DFT results

At the PET-OMat-S (machine-learned potential) level, Si3Ge2Sn (space group P3m1) (+2.4% equibiaxial strain in (0001)) shows a V/N of 24.8 Å^3/atom.

At the DFT (LDA) level, In3Ga (space group Cmmm) (at 3 GPa) shows a V/N of 21.9 Å^3/atom.

According to DFT-PBE, strontium iodide (space group Pnma) (ε_[100] = -0.75%, uniaxial) has a V/N of 44.8 Å^3/atom. In the lab, unstrained SrI2 (Pnma) shows a volume of 42.38 Å³/atom (diffraction).

At the DFT-PBEsol level, Li2SrTaNbO7 (space group Cmcm) shows a V/N of 11.7 Å^3/atom.

At the PET-OMAD-S (machine-learned potential) level, ZnTiBi2 (space group P3m1) shows a V/N of 27.3 Å^3/atom.

According to PET-OMat-S (machine-learned potential), ZnGeSi2P4 (space group I-4) has a V/N of 20.2 Å^3/atom.

At the DFT-PBE level, FeTeSe (space group Pmn21) shows a V/N of 19.0 Å^3/atom.

At the PBE+D3 level, Sn3Si (space group P3m1) (-2% biaxial strain in the (0001) plane) shows a V/N of 30.9 Å^3/atom.

According to DFT-PBE, Hg5STe4 (space group R3m) has a V/N of 34.8 Å^3/atom.

At the SevenNet-l3i5 (machine-learned potential) level, WFe2B3 (space group Cmcm) shows a V/N of 9.0 Å^3/atom.

At the SevenNet-0+D3(BJ) (machine-learned potential) level, SrZnNF (space group P4/nmm) shows a V/N of 14.0 Å^3/atom.

According to DFT-PBEsol, Sr3ZrTi2O9 (space group P-3m1) (+0.75% biaxial strain in the (11-20) plane) has a V/N of 12.7 Å^3/atom.